Computed values

1. AlBPSb (P3m1, no. 156): PBEsol elastic constant C13 33.84 GPa, elastic constant C33 224.2 GPa, elastic constant C44 40.86 GPa, Poisson's ratio (Hill average) 0.238, Vickers hardness (empirical estimate) 8.747 GPa, longitudinal speed of sound in a polycrystal 6.415 km/s
2. calcite-type scandium orthoborate: PBEsol elastic constant C13 113.2 GPa, elastic constant C33 203.3 GPa, elastic constant C44 78.06 GPa, Poisson's ratio (Hill average) 0.297, longitudinal speed of sound in a polycrystal 8.999 km/s, transverse speed of sound in a polycrystal 4.833 km/s
3. C$_2$HfNb (P4/mmm, no. 123): r²SCAN elastic constant C13 113.9 GPa, elastic constant C33 624.6 GPa, elastic constant C44 191.2 GPa, Poisson's ratio (Hill average) 0.198, longitudinal speed of sound in a polycrystal 7.338 km/s, transverse speed of sound in a polycrystal 4.503 km/s
4. MgHgS2 (P-4m2): r²SCAN elastic constant C13 52.29 GPa, elastic constant C33 67.05 GPa, elastic constant C44 25.50 GPa, Poisson's ratio (Hill average) 0.365, longitudinal speed of sound in a polycrystal 4.083 km/s, transverse speed of sound in a polycrystal 1.879 km/s
5. LaHg2 (P6/mmm): PBEsol elastic constant C13 44.46 GPa, elastic constant C33 56.71 GPa, elastic constant C44 24.57 GPa, Poisson's ratio (Hill average) 0.299, longitudinal speed of sound in a polycrystal 2.906 km/s, transverse speed of sound in a polycrystal 1.557 km/s
6. beta-cristobalite silicon(IV) oxide (I$\bar{4}$2d, no. 122): PBEsol elastic constant C13 14.12 GPa, elastic constant C33 82.64 GPa, elastic constant C44 21.47 GPa, Poisson's ratio (Hill average) 0.057, longitudinal speed of sound in a polycrystal 5.309 km/s, transverse speed of sound in a polycrystal 3.639 km/s; vs experiment: SiO2 (amorphous): Poisson's ratio = 0.17 (glass), longitudinal speed of sound = 5.96 km/s (typical value for silica optical fibre), transverse speed of sound = 3.78 km/s (290 K)
7. In$_2$N$_3$Sc (P$\bar{3}$m1, no. 164): PBEsol elastic constant C13 99.69 GPa, elastic constant C33 356.1 GPa, elastic constant C44 91.51 GPa, Poisson's ratio (Hill average) 0.258, longitudinal speed of sound in a polycrystal 6.806 km/s, transverse speed of sound in a polycrystal 3.888 km/s
8. GeSn (P$\bar{3}$m1, no. 164): PBEsol elastic constant C13 31.07 GPa, elastic constant C33 103.3 GPa, elastic constant C44 21.39 GPa, Poisson's ratio (Hill average) 0.311, Vickers hardness (empirical estimate) 3.227 GPa, longitudinal speed of sound in a polycrystal 3.746 km/s
9. Mo$_2$Ta (I4/mmm, no. 139): PBEsol elastic constant C13 166.6 GPa, elastic constant C33 435.5 GPa, elastic constant C44 102.5 GPa, Poisson's ratio (Hill average) 0.306, longitudinal speed of sound in a polycrystal 5.675 km/s, transverse speed of sound in a polycrystal 3.002 km/s
10. AgPdSn$_2$ (P$\bar{3}$m1, no. 164): r²SCAN elastic constant C13 63.01 GPa, elastic constant C33 137.9 GPa, elastic constant C44 43.55 GPa, Drude plasma energy (mean over directions) 6.912 eV, Drude plasma energy (in the basal plane) 7.438 eV, Drude plasma energy (along c) 5.716 eV
11. hexagonal niobium diboride: PBEsol elastic constant C13 196.2 GPa, elastic constant C33 463.4 GPa, elastic constant C44 240.0 GPa, Poisson's ratio (Hill average) 0.208, longitudinal speed of sound in a polycrystal 9.249 km/s, transverse speed of sound in a polycrystal 5.618 km/s
12. CuIr (P4/mmm): PBEsol elastic constant C13 224.5 GPa, elastic constant C33 268.0 GPa, elastic constant C44 114.1 GPa, Poisson's ratio (Hill average) 0.357, longitudinal speed of sound in a polycrystal 4.738 km/s, transverse speed of sound in a polycrystal 2.232 km/s
13. Al$_2$CuNi (P4/mmm, no. 123): PBEsol elastic constant C13 132.0 GPa, elastic constant C33 188.9 GPa, elastic constant C44 117.9 GPa, Drude plasma energy (mean over directions) 6.662 eV, Drude plasma energy (in the basal plane) 6.887 eV, Drude plasma energy (along c) 6.187 eV
14. TaMoC2 (P-3m1): LDA elastic constant C13 267.3 GPa, elastic constant C33 698.8 GPa, elastic constant C44 242.4 GPa, Poisson's ratio (Hill average) 0.251, longitudinal speed of sound in a polycrystal 7.302 km/s, transverse speed of sound in a polycrystal 4.210 km/s
15. hcp yttrium, 1 GPa: PBEsol elastic constant C13 27.17 GPa, elastic constant C33 88.05 GPa, elastic constant C44 26.07 GPa, Poisson's ratio (Hill average) 0.251, longitudinal speed of sound in a polycrystal 4.083 km/s, transverse speed of sound in a polycrystal 2.355 km/s; vs experiment: Y (P63/mmc) at ambient pressure: C13 = 20 GPa, longitudinal speed of sound = 4.1 km/s (293 K); Y (hcp, P63/mmc) at ambient pressure: C44 = 24.31 GPa (single crystal, 300 K), Poisson's ratio = 0.258; Y (hexagonal, P63/mmc) at ambient pressure: C33 = 76.9 GPa (single crystal, 298 K, adiabatic); Y (α, P63/mmc) at ambient pressure: transverse speed of sound = 2420 m/s
16. Si$_5$Sn (I$\bar{4}$m2, no. 119): PBE elastic constant C13 49.76 GPa, elastic constant C33 128.0 GPa, elastic constant C44 60.38 GPa, Poisson's ratio (Hill average) 0.227, Vickers hardness (empirical estimate) 7.644 GPa, longitudinal speed of sound in a polycrystal 6.741 km/s
17. AsB$_2$Sb (R3m, no. 160), -1.5% [0001] uniaxial strain: PBEsol elastic constant C13 46.88 GPa, elastic constant C33 301.8 GPa, elastic constant C44 95.51 GPa, energy relative to the unstrained cell 3.192 meV/atom, uniaxial stress, positive in tension -4.284 GPa, Poisson's ratio (Hill average) 0.177
18. ZrTaSi2 (R-3m): r²SCAN elastic constant C13 115.5 GPa, elastic constant C33 184.3 GPa, elastic constant C44 105.1 GPa, Drude plasma energy (mean over directions) 4.375 eV, Drude plasma energy (in the basal plane) 4.383 eV, Drude plasma energy (along c) 4.361 eV
19. InNaSe$_2$ (R$\bar{3}$m, no. 166): PBEsol elastic constant C13 22.23 GPa, elastic constant C33 61.01 GPa, elastic constant C44 22.63 GPa, Poisson's ratio (Hill average) 0.251, longitudinal speed of sound in a polycrystal 3.826 km/s, transverse speed of sound in a polycrystal 2.208 km/s
20. TaNbC (P3m1): PBEsol elastic constant C13 138.8 GPa, elastic constant C33 481.7 GPa, elastic constant C44 103.7 GPa, Drude plasma energy (mean over directions) 2.990 eV, Drude plasma energy (in the basal plane) 2.902 eV, Drude plasma energy (along c) 3.159 eV
21. AlN$_2$Y (P3m1, no. 156): PBEsol elastic constant C13 113.8 GPa, elastic constant C33 203.5 GPa, elastic constant C44 35.09 GPa, Poisson's ratio (Hill average) 0.361, longitudinal speed of sound in a polycrystal 6.773 km/s, transverse speed of sound in a polycrystal 3.159 km/s
22. AlAsIn$_2$P$_2$ (I$\bar{4}$m2, no. 119): PBEsol elastic constant C13 54.04 GPa, elastic constant C33 95.28 GPa, elastic constant C44 43.43 GPa, Poisson's ratio (Hill average) 0.291, Vickers hardness (empirical estimate) 5.053 GPa, longitudinal speed of sound in a polycrystal 5.049 km/s
23. ZnSiN$_2$ (zinc silicon nitride) (R3m, no. 160), (0001) biaxial strain, ε = +1.5%: PBE+D3(BJ) elastic constant C13 81.25 GPa, elastic constant C33 339.7 GPa, elastic constant C44 74.70 GPa, energy relative to the unstrained cell 5.573 meV/atom, mean in-plane stress, positive in tension 5.622 GPa, Poisson's ratio (Hill average) 0.271
24. wurtzite zinc(II) sulfide: PBEsol elastic constant C13 46.97 GPa, elastic constant C33 150.7 GPa, elastic constant C44 28.33 GPa, Poisson's ratio (Hill average) 0.313, longitudinal speed of sound in a polycrystal 5.430 km/s, transverse speed of sound in a polycrystal 2.833 km/s; vs experiment: C13 = 50.9 GPa, C33 = 140 GPa (single crystal, ultrasonic), C44 = 28.6 GPa, Poisson's ratio = 0.31 (single crystal); ZnS (F-43m): longitudinal speed of sound = 5.398 km/s (295 K, Voigt-Reuss-Hill average of measured elastic constants), transverse speed of sound = 2.776 km/s (295 K, Voigt-Reuss-Hill average of measured elastic constants)